Computed values

SnGeSeTe (R3m, no. 160), uniaxially strained by +2% along [0001] | HSE06@PBE | calculated energy gap 0.69 eV
ordered Zr0.5Hf0.5O2 (P-4m2, no. 115), cell parameters taken from ZrTiO4 | GGA-PBE | calculated energy gap 4.32 eV
Co-Ni-Al compound CoNiAl2 (Imm2, no. 44) | MACE-MPA-0 (machine-learned potential) | bulk modulus 178 GPa
MnPd2Sb (P4/mmm), spins alternating (001) planes | AM05 | electronic DOS in a window of about ±0.4 eV centered on the Fermi energy 0.508 states/eV per atom | largest on-site spin moment 3.720 μ_B; vs lab value: MnPd2Sb (Fm-3m): ordered moment 4.4 μB (for Mn, magnetic and neutron diffraction study)
potassium lithium manganese oxide (KLiMn3O6) (C2, no. 5), under 8 GPa pressure | PBE+U | calculated energy gap 1.22 eV
Ba2NbSnO6 (P4/mmm), +1.6% biaxial strain in the (110) plane | GGA-PBE | cell volume per atom 15.2 Å3/atom
ScSi2TaO8 (I-4m2, no. 119) | DFT-LDA | cell volume per atom 10.2 Å3/atom
Mo4Ag (Fmmm) | PET-MAD-S 1.6 (machine-learned potential) | formation energy per atom 0.21 eV/atom
GeSb2Se2Te2, 2D sheet | HSE06@PBE (remark: doubtful) | E_vac − E_VBM 4.71 eV
Ge4Si3C3 (R3m), at 1.5 GPa | GGA-PBEsol | lattice constant a 3.499 Å | unit-cell edge length c 44.02 Å | calculated density 4.385 g cm⁻³ | average nearest-neighbor distance 2.061 Å | shortest bond length from Ge to its first coordination sphere 1.940 Å | longest Ge–X distance (X = first-shell neighbor) 2.371 Å
TaO2 (tantalum dioxide) (I41/amd, no. 141), under 6 GPa pressure | WC | electronic DOS in a window of about ±0.2 eV centered on the Fermi energy 0.211 states/eV per atom
melilite-type Ba2MgGe2O7 | AM05 | hole conductivity effective mass (directional harmonic mean) 6.809 m₀
yttrium aluminum nitride (Y2AlN3) (P-3m1, no. 164), under 8 GPa pressure | GGA-PBEsol (remark: doubtful: the gap is so narrow that the bands may be inverted) | me* 0.25 m₀
cubic perovskite PbSnO3 (Pm-3m) | r²SCAN | lowest optical-branch frequency at the BZ center (negative for an imaginary mode) -105.8 cm^-1
chromium iron bromide (CrFeBr6), 2D sheet, biaxial in-plane strain ε = -0.8% | GGA-PBE (remark: not the ground state) | magnetic moment 1.00 μB per atom
GaAlNAs (R3m, no. 160) | r²SCAN | formation energy per atom -0.37 eV/atom
ZrSnSe4 (P-3m1), +2% biaxial strain in the (0001) plane | r2SCAN+D3(BJ) | cell volume per atom 26.6 Å3/atom
Zr4C3N (R-3m, no. 166) | LAK | calculated energy gap 0.00 eV
Ga4Al4N7Sb (Pm, no. 6) | PET-MAD-S 1.6 (machine-learned potential) | cell volume per atom 13.0 Å3/atom
β-lithium sulfate | GGA-PBEsol (remark: doubtful) | hole conductivity effective mass (directional harmonic mean) 6.401 m₀
Tm-Ni-Sn compound Tm3Ni6Sn5 (Immm, no. 71) | GGA-PBE | cell volume per atom 18.1 Å3/atom
tantalum niobium selenide (TaNbSe5) (Cmcm, no. 63), under 3 GPa pressure | GGA-PBE | electronic DOS in a window of about ±0.4 eV centered on the Fermi energy 0.481 states/eV per atom
ordered Mg0.75Hg0.25O (Cmmm, no. 65), -2.25% (100) biaxial strain | GGA-PBE (remark: doubtful) | static dielectric constant 22.4
ordered W0.5Mo0.5O3 (Pmc21, no. 26), uniaxially strained by +0.5% along [010] | rVV10 | calculated Eg (direct) 2.466 eV